Computed values

PbZnY (P63/mmc, #194), (11-20) plane strained biaxially by -2.25%, remaining dimensions unchanged by r2SCAN+rVV10+SOC -> density of states within about 0.4 eV of the Fermi level 0.166 states/eV per atom, energy relative to the unstrained cell 12.49 meV/atom, mean in-plane stress, positive in tension -3.988 GPa
La2GeBr2 (P-3m1, #164) by HSE06+D3 -> calculated smallest direct gap 0.865 eV, hole mass (harmonic mean over directions) 0.789 m_e
SnCrRbSe4 (P1, #1), P1 ordered phase, 67% dissimilar pairs by DFT-HSE06 (remark: doubtful: it includes the strain energy of another functional's geometry) -> energy relative to the Pm order 1.306 meV/atom
CuInSn6 (R-3), -2.4% uniaxial strain along [1-100] by DFT-PBEsol -> uniaxial stress, positive in tension -0.775 GPa
alpha-As, +2% [1-100] uniaxial strain by vdW-DF3-opt2 -> volume 22.2 Å³/atom; vs measured: unstrained As (R-3m): volume 21.33 Å³/atom (78 K, diffraction)
Cd4KRbCs2Sb4 (C2/m, #12), at a pressure of 2 GPa by DFT-HSE06 -> calculated band gap 0.94 eV
Au4TaMg3 (P4/mmm, #123) by BLYP -> formation energy -0.48 eV/atom
Rh2MgS4 (Fd-3m, #227) by DD-r2SCANH -> calculated smallest direct gap 1.828 eV
Fe2MgSr3O9 (P-3m1, #164), -1.5% (0001) biaxial strain by vdW-DF-C09 -> net magnetic moment 0.00 μB/atom
LaBiS (P4/nmm) by DFT-r2SCAN (remark: doubtful) -> density of states within about 0.4 eV of the Fermi level 0.158 states/eV per atom
InSn2Te4 (P2/m, #10) by DFT-HSE06 -> bulk modulus 34 GPa
B6NP5 (Pmm2, #25), +3% (001) biaxial strain by GFN1-xTB (tight binding) -> mean electron effective mass 0.99 m_e